HSE06 predicts that zinc tin nitride (Pmc2₁) has an average volume per atom of 13 Å³/atom.
Boltzmann equation in r²SCAN+rVV10, with V's mass set to 24.3 gives the magnesium vanadium sulfide MgVS₂ (R3̄m) (temperature: 300, mass of: V, mass: 24.3) (remark: without scattering by spins) a κl,b (300 K, BTE, r2SCAN, mass substitution on one element) of 19.63 W/m-K and a κph ∥ c (300 K, phonon BTE, DFT-r2SCAN, modified mass for one element) of 18.14 W/m-K.
Experimentally, InBO3 (R-3c) has a bulk modulus of 158 GPa (synchrotron powder XRD in a diamond anvil cell at room temperature). r2SCAN gives calcite-type indium borate a compression modulus of 174 GPa.
PBEsol predicts that Cs2K3O (Immm) has an average volume per atom of 58 Å³/atom.
PET-MAD scaled to r²SCAN, in a cluster expansion on structures that the potential relaxed and DFT didn't predicts that CaMg₄SnBi₂ intermetallic (R3̄m) (pair: Bi Sn) has an order–disorder transition temperature from an MLIP-based cluster expansion scaled to DFT of 2540 K and an energy of ordering from an MLFF-trained cluster expansion scaled to density functional theory of 54 meV atom⁻¹.
r²SCAN+rVV10 gives Ag₄Hg₃ZnAu₄O₁₆ (P4̄) a heat of formation of -0.3 eV/atom.
r2SCAN gives Zn2Mo3O8 (P63mc) a heat of formation of -2.0 eV/atom.
HSE06 predicts that CaGe₂(BO₃)₂ (R3̄) has a static relative permittivity of 7.
r²SCAN+U predicts that Ni5HfO4(BO3)2 (Pnma) has a largest atomic magnetic moment of 1.70 μB, a saturation magnetic polarisation Js of 0.00 T and an energy by which FM order is favored over the best competing order of -16 meV per magnetic atom.
PBEsol gives the molybdenum rhenium silicide Mo₂ReSi (P4₂/mmc) a heat of formation of -0.2 eV/atom.
HSE06 gives PbReO3F3 (R3) a calculated minimum vertical gap between the valence and conduction bands of 5.07 eV and a calculated E_gap with SO coupling of 4.67 eV.
r²SCAN+rVV10 predicts that the silver mercury oxide Ag₂HgO₂ (P2₁/c) has a shear modulus μ of 12 GPa and an E of 34 GPa.
r2SCAN gives the magnesium zirconium nitride Mg₄ZrN₄ (P1̄) a phononic thermal conductivity κph parallel to the crystallographic a axis at 300 K from the BTE at the r2SCAN level of 6.41 W/m-K, a component of the lattice thermal conductivity tensor along b at 300 K (DFT-r2SCAN, BTE) of 6.74 W/m-K, a κL,c(300 K) from DFT (r2SCAN) + phonon BTE of 6.31 W/m-K, a phonon mean free path at 50% cumulative lattice thermal conductivity at 300 K (BTE, r2SCAN) of 54.6 nm, a lattice contribution to the thermal conductivity at 300 K (directional average, single isotope per element, r2SCAN + BTE) of 6.75 W/m-K and a 4-phonon to total scattering rate ratio τ_4ph⁻¹/τ_tot⁻¹ for heat-carrying modes at 300 K (r2SCAN) of 13 %.
r²SCAN+rVV10 predicts that the (001) surface of Ba3Ag2Si2Te8 (I-42d) has an E_surf of 0.4 J/m².
r²SCAN, for the best-conducting or the mean polarisation gives Y7Cu2P3S5 (P3m1) (remark: above a zero of ε1 at 1.60 eV that is too damped to count) a lowest plasmon energy ħω_p (highest-conductivity or averaged polarization) of 17.57 eV.
PBEsol predicts that MoZn₂Al intermetallic (I4/mmm) has an average volume per atom of 14 Å³/atom.